With MVS, we obtain for CaCd5As4 (space group P-3m1) (at the lattice parameters of CaMg5As4) a calculated min. direct gap of 1.240 eV.
With HSE06, we obtain for M'-type YTaO4 (-1% equibiaxial strain in (010)) a calculated min. direct gap of 6.133 eV. Measurements on unstrained YTaO4 (C2/c) find a band gap of 5.0 eV (transmittance).
Calculations on KAlO2 (space group Pna21) with r2SCAN yield a calculated min. direct gap of 4.703 eV.
With TPSSh, we obtain for CdAlSbTe (space group R3m) (on the lattice of ZnAlSbTe) a calculated min. direct gap of 2.317 eV.
With PBEsol+D3, we obtain for NaHS (space group I4/m) (-2.4% equibiaxial strain in (001)) a calculated min. direct gap of 2.877 eV.
Calculations on ZnMoO4 (space group P2/c) (+1.5% [001] uniaxial strain) with HSE06 yield a calculated min. direct gap of 3.747 eV, an energy difference ΔE with respect to the unstrained lattice of 1.500 meV atom⁻¹ and a uniaxial stress σ (positive in tension) of 2.840 GPa. Experiment gives unstrained ZnMoO4 (wolframite, P2/c) a band gap of 3.22 eV.
With HSE06, we obtain for LiSi2As3 (space group Imm2) a calculated min. direct gap of 0.682 eV, a GH of 32.32 GPa, a VRH-averaged elastic modulus E of 81.78 GPa, a Poisson's ratio (Voigt–Reuss–Hill average) of 0.265, a speed of sound (longitudinal, polycrystalline) of 5.216 km/s and a polycrystalline shear wave velocity of 2.949 km/s.
With optB88-vdW, we obtain for Ruddlesden-Popper Rb3Cd2Cl7 a calculated min. direct gap of 2.713 eV.
Calculations on AgScGeO4 (space group I-4) with PBEsol yield a calculated min. direct gap of 2.126 eV.
Calculations on MgGeP2 (space group I-42d) with SCAN0 yield a calculated min. direct gap of 2.901 eV. Experiment gives MgGeP2 (sphalerite, F-43m) a band gap of 2.0 eV.
Calculations on SnZnTe2 (space group P3m1) with HSE06 yield a calculated min. direct gap of 0.741 eV.
Calculations on monoclinic NO2 (at p = 2 GPa) with PBEsol+D3 yield a calculated min. direct gap of 2.309 eV.
With r2SCAN, we obtain for Y2LuAlO6 (space group R-3) (at the lattice parameters of La2LuAlO6) a calculated min. direct gap of 4.694 eV.
With HSE06, we obtain for Rh2O3(II)-type In2O3 (+3% equibiaxial strain in (010)) a calculated min. direct gap of 2.333 eV, an energy difference ΔE with respect to the unstrained lattice of 19.55 meV atom⁻¹ and a direction-averaged in-plane stress σip (positive for tension) of 8.141 GPa. Experimentally, unstrained In2O3 (cubic, Ia-3) has a band gap of 2.8 eV.
Calculations on NaAcTe2 (space group P6_3/mmc) with PBEsol yield a calculated min. direct gap of 1.662 eV.
Calculations on LaScTa2O8 (space group C2) with PBEsol yield a calculated min. direct gap of 3.745 eV.